Simulation summary

Task: estimate the r²SCAN+D4 result for CsCaP in No. 129 (biaxially strained by +0.5% in the (001) plane).
Answer: lowest zone-center optical phonon frequency (negative if imaginary) 49.85 cm-1, average high-frequency dielectric constant 5.264, long-wavelength index of refraction (isotropic average) 2.294 and optical anisotropy Δn (n_e − n_o) -0.047

Task: estimate the HSE06 result for TiAl3-type Pd3In in I4/mmm (+2.25% uniaxial strain along [110], other dimensions held).
Answer: N(E) within ~0.2 eV of E_F 0.273 states/eV per atom, average Fermi velocity 9.320 10⁵ m/s, E_strained − E_unstrained 4.942 meV atom⁻¹ and longitudinal stress in uniaxial tension (+) or compression (−) 4.211 GPa

Task: estimate the PBEsol result for TiNiAl2 in No. 63.
Answer: bulk resistivity at room temperature 31.1 μΩ cm

Task: estimate the r²SCAN result for Ta2Au in I4/mcm.
Answer: average volume per atom 18.1 Å³/atom

Task: estimate the PBEsol result for HfTaGaC in No. 164.
Answer: ΔH_f -0.70 eV per atom

Q: What does SOGGA give for Cu2Al2SeS3 in No. 5 (+2% strain applied along the [010] axis)?
A: The E_strained − E_unstrained is 1.323 meV atom⁻¹ and the longitudinal stress in uniaxial tension (+) or compression (−) is 1.181 GPa.

Q: What does r²SCAN give for NiCu2Zn3 in No. 123?
A: The phonon-limited basal-plane resistivity at 300 K is 5.818 μΩ cm, the 300 K lattice-scattering resistivity along c is 4.291 μΩ cm, the electron-phonon coupling constant λ is 0.226 and the average distance an electron travels between collisions at 300 K is 18.13 nm.

Task: estimate the PET-OMat-S (machine-learned potential) result for ZrMo2SiC4 in P3m1.
Answer: c44 67.33 GPa, Poisson's ratio (Hill) 0.327, polycrystalline longitudinal elastic wave velocity v_l 7.028 km s⁻¹, v_t (polycrystal) 3.562 km s⁻¹ and elastic Debye temperature θ_D 505.3 K

Task: estimate the r²SCAN+SOC result for Ba2SnS4 in No. 40.
Answer: harmonic average of the effective mass of holes over crystal directions 0.815 m_0

Task: estimate the MS0 result for CrRh2Sn in No. 139.
Answer: ΔH_f -0.47 eV per atom

Q: What does PBEsol give for SrCd4Se2S3 in Immm (remark: without LO-TO splitting)?
A: The highest phonon wavenumber at q = 0 (without LO–TO splitting) is 299 cm-1.

Task: estimate the SevenNet-l3i5 (machine-learned potential) result for Mo2Ti3Mn in No. 166 (in the Ta2Ti3Mn lattice) (remark: without LO-TO splitting).
Answer: highest phonon wavenumber at q = 0 (without LO–TO splitting) 387 cm-1

Q: What does GFN1-xTB (tight binding) give for Al6P5As in No. 25?
A: The average volume per atom is 21.5 Å³/atom.

Task: estimate the r²SCAN result for Y4Sn2N in No. 139.
Answer: calculated density 5.731 g/cm³, average nearest-neighbour interatomic distance 2.642 Å, length of lattice vector a 4.689 Å, lattice constant c 16.00 Å and mean bond length between the Sn site and its 9 nearest neighbours 3.281 Å

Q: What does r²SCAN give for Ba3Au2Cu2As4 in No. 164?
A: The ΔH_f is -0.78 eV per atom.

As measured, CdSe (P63mc) has a = 4.3, c = 7.007 Å (wurtzite) and a density of 5.66 g/cm³.
Q: What does r²SCAN give for cadmoselite (cadmium(II) selenide)?
A: The length of lattice vector a is 4.340 Å, the lattice constant c is 7.078 Å, the calculated density is 5.505 g/cm³, the average nearest-neighbour interatomic distance is 2.655 Å, the distance from selenium to the closest atom in its first coordination shell is 2.655 Å and the longest Se–X distance (X = first-shell neighbor) is 2.661 Å.

Task: estimate the r²SCAN result for Sr2ZnAl6 in C2/m.
Answer: bulk resistivity at room temperature 23.0 μΩ cm

Q: What does SevenNet-l3i5 (machine-learned potential) give for Zr3SiC in No. 221?
A: The average volume per atom is 17.8 Å³/atom.

Q: What does HSE06 give for Hf2W3 in No. 166 (in the Ti2W3 lattice) (remark: without LO-TO splitting)?
A: The highest phonon wavenumber at q = 0 (without LO–TO splitting) is 213 cm-1.

Measurements on unstrained BaCO3 (Pnma) find a volume of 15.23 Å³/atom (diffraction).
Q: What does r²SCAN+rVV10 give for barium carbonate in No. 160 (biaxially strained by -1% in the (0001) plane) (remark: doubtful: it relaxed to a cell whose proportions differ from the given one's by over 8%)?
A: The average volume per atom is 14.4 Å³/atom.

Task: estimate the PBEsol result for Ta4Mo3 in No. 191 (in the Ta4Cr3 lattice).
Answer: lowest zone-center optical phonon frequency (negative if imaginary) 108.0 cm-1

Q: What does r²SCAN give for Zr4CdGa in No. 97?
A: The length of lattice vector a is 6.968 Å, the lattice constant c is 5.292 Å, the calculated density is 7.070 g/cm³, the average nearest-neighbour interatomic distance is 2.848 Å and the mean Cd–neighbor distance (2 nearest neighbors) is 2.646 Å.

Q: What does PBEsol give for RbAlSbH in No. 156?
A: The G_H is 17.14 GPa, the VRH-averaged elastic modulus E is 42.50 GPa, the c11 is 71.53 GPa, the c12 is 22.12 GPa and the c13 is 13.24 GPa.

Task: estimate the PBEsol result for HfTiMoAg in P4mm.
Answer: N(E) within ~0.2 eV of E_F 0.804 states/eV per atom, average Fermi velocity 3.734 10⁵ m/s, G_H 45.39 GPa, VRH-averaged elastic modulus E 123.2 GPa, c11 231.1 GPa and c12 115.9 GPa

Q: What does PET-OMat-S (machine-learned potential) give for Zr2TiMo3N6 in P312?
A: The K_0 is 282 GPa.

Task: estimate the r²SCAN-L result for MgCdZnSe2S in No. 5.
Answer: effective mass of electrons 0.17 m_0

Q: What does PBEsol give for Zr4Sc2C3 in No. 12 (remark: without LO-TO splitting)?
A: The highest phonon wavenumber at q = 0 (without LO–TO splitting) is 579 cm-1.

Q: What does HSE06 give for Cd3GeI8 in No. 166 (biaxially strained by -0.5% in the (0001) plane)?
A: The calculated band gap is 2.44 eV.

Task: estimate the PBEsol result for Au2Al3 in No. 164 (in the Pt2Al3 lattice).
Answer: calculated band gap 0.00 eV

Q: What does PBEsol give for IrNiGe4 in P4/mmm (remark: without LO-TO splitting)?
A: The highest phonon wavenumber at q = 0 (without LO–TO splitting) is 232 cm-1.

Q: What does PBEsol give for Cd2Be3STe4 in No. 160?
A: The c13 is 32.62 GPa, the c33 is 114.8 GPa, the c44 is 22.01 GPa, the Poisson's ratio (Hill) is 0.292, the polycrystalline longitudinal elastic wave velocity v_l is 4.103 km s⁻¹ and the v_t (polycrystal) is 2.223 km s⁻¹.

Q: What does MS-B86bl give for SrLaCuGa in No. 216?
A: The N(E) within ~0.2 eV of E_F is 0.699 states/eV per atom and the average Fermi velocity is 4.408 10⁵ m/s.